DFT results

[PET-MAD-S 1.6 (machine-learned potential)] monoclinic Ga4As3F3 [C2]: bulk elastic modulus = 47 GPa
[optB88-vdW] monoclinic ZnCdTe2 [Cm], ε_biax = +3% in the (001) plane, all other strains zero: orientationally averaged effective hole mass (harmonic average) = 0.175 m₀
[PBE+U] orthorhombic MnLiRbF6 [Imma]: lattice constant a = 7.030 Å, unit-cell parameter b = 7.452 Å, cell parameter along the c axis = 10.46 Å
[PBE+D3(BJ)] t-Te, +1.5% strain along the [11-20] axis, no transverse cell relaxation: strain energy = 1.260 meV/atom
[PBE] orthorhombic Ga2In2SeTe3 [Fmm2], ε_biax = -3% in the (100) plane: strain energy = 8.089 meV/atom, mean in-plane normal stress in the tension-positive convention = -1.480 GPa
[GW (G0W0@PBE)] rhombohedral Ge2SSe [R-3m], at 1 gigapascals (remark: doubtful: the gap is so narrow that the bands may be crossed or inverted): calculated min. direct gap = 0.041 eV; vs lab value: Ge2SSe (alloy, Pnma) at ambient pressure: smallest direct gap = 1.38 eV (polarised absorption and photoreflectance)
[PBE] orthorhombic Ga2CoFe [Pmc21]: heat of formation = -0.1 eV per atom
[PET-OMat-S+D3(BJ) (machine-learned potential)] rhombohedral MoSTe [R3m], ε_biax = +3.6% in the (0001) plane, all other strains zero: lowest q = 0 optical phonon frequency ν_opt (minus sign if imaginary) = 168.7 cm^-1
[rSCAN] cubic Pb4Te3Se [Pm-3m], +2% [110] uniaxial strain (remark: doubtful: the gap is so narrow that the bands may be crossed or inverted): calculated min. direct gap = 0.088 eV
[SevenNet-l3i5 (machine-learned potential)] monoclinic V3Al3N8 [Pm]: lowest q = 0 optical phonon frequency ν_opt (minus sign if imaginary) = 50.16 cm^-1
[r2SCAN] rhombohedral Si2GeSn [R3m]: lowest q = 0 optical phonon frequency ν_opt (minus sign if imaginary) = 65.65 cm^-1
[r2SCAN] orthorhombic Cu3AsSe2S2 [Cmm2]: calculated density = 5.142 g/cm^3, average distance from each atom to its closest neighbor = 2.342 Å, lattice constant a = 7.598 Å, unit-cell parameter b = 7.655 Å, cell parameter along the c axis = 5.415 Å, mean bond length between the As site and its 4 nearest neighbours = 2.396 Å
[GFN1-xTB (tight binding)] Ge9C [Cm], +1.5% biaxial strain in the (010) plane: density of states within about 0.2 eV of the Fermi energy = 0.041 states/eV per atom, strain energy = 4.252 meV/atom, mean in-plane normal stress in the tension-positive convention = 2.089 GPa
[r2SCAN0] GeSiO4 [I41md]: calculated E_gap = 6.4 eV
[MACE-MPA-0+D3(BJ) (machine-learned potential)] cubic Al4ZnCdO8 [F-43m]: VRH shear modulus G = 77.18 GPa, isotropic Young's modulus in the Voigt–Reuss–Hill (VRH) scheme = 203.7 GPa, elastic constant C11 = 245.6 GPa, elastic constant C12 = 159.1 GPa, elastic constant C44 = 113.7 GPa, Poisson's ratio from the Hill-averaged bulk and shear moduli = 0.319
[SevenNet-l3i5 (machine-learned potential)] monoclinic Al4Cu3LiO8 [C2], ε_biax = -0.5% in the (010) plane: average volume per atom = 12 Å³/atom